Calculated properties

Experimentally, AgGaS2 (I-42d) has a volume of 21.15 Å³/atom (diffraction). With r2SCAN, we obtain for monoclinic silver gallium sulfide in P2/m a V/N of 22.0 A^3/atom. With r2SCAN+rVV10, we obtain for Be4As2S in P42/nmc a V/N of 14.6 A^3/atom. Calculations on monoclinic SbSiSe4 in C2/m with r2SCAN+rVV10 yield a V/N of 30.4 A^3/atom. With r2SCAN+U, we obtain for Ti2GeO5 in P4/nmm a V/N of 15.8 A^3/atom. With r2SCAN+rVV10, we obtain for Re2RuZn2P3 in Pm a V/N of 14.4 A^3/atom. With r2SCAN, we obtain for monoclinic HfNiY3N5 in P21/c a V/N of 12.7 A^3/atom. With r2SCAN, we obtain for triclinic Sn3In2Si2 in P-1 a V/N of 27.7 A^3/atom. Calculations on trigonal SnRu3Mn2 in P-3m1 with r2SCAN yield a V/N of 14.5 A^3/atom. Calculations on tetragonal Ru2SrO4 in I41/amd with r2SCAN yield a V/N of 14.6 A^3/atom. Experiment gives Bi2O3 (P-421c) a volume of 16.91 Å³/atom (diffraction). With optB86b-vdW, we obtain for HP-bismuth oxide a V/N of 15.7 A^3/atom. Calculations on Sr2MgIn2N4 in C2/m with r2SCAN yield a V/N of 16.3 A^3/atom. Experimentally, Al2HgSe4 (I-4) has a volume of 24.99 Å³/atom (diffraction). Calculations on defect chalcopyrite Al2HgSe4 with r2SCAN yield a V/N of 26.1 A^3/atom. Calculations on monoclinic TaSc2CuN4 in P21/m with r2SCAN yield a V/N of 11.9 A^3/atom. With r2SCAN, we obtain for tetragonal Al4IrCo2 in I4/mmm a V/N of 13.7 A^3/atom. Calculations on monoclinic Co3NbP2 in Pm with r2SCAN+rVV10 yield a V/N of 11.6 A^3/atom. With HSE06, we obtain for cubic CaNaAs in F-43m a V/N of 27.8 A^3/atom. Calculations on hexagonal IrRu3 in P63/mmc with r2SCAN yield a V/N of 13.7 A^3/atom. As measured, SrO2 (I4/mmm) has a volume of 13.76 Å³/atom (diffraction). Calculations on SrO2 in P-6m2 with r2SCAN yield a V/N of 16.5 A^3/atom. Calculations on orthorhombic IrLaS3 in Pnma with r2SCAN yield a V/N of 19.7 A^3/atom. Calculations on Sr2Cu2Tc2O7 in P1 with r2SCAN+U yield a V/N of 12.2 A^3/atom. With r2SCAN, we obtain for orthorhombic PbPdNd2 in Pmn21 a V/N of 28.4 A^3/atom. Calculations on ScV2Ge in Pmmm with r2SCAN yield a V/N of 16.4 A^3/atom. With r2SCAN, we obtain for monoclinic RuBa3P3 in C2/m a V/N of 28.3 A^3/atom. Calculations on monoclinic Be3Sb2P4 in C2/m with r2SCAN+rVV10 yield a V/N of 19.4 A^3/atom.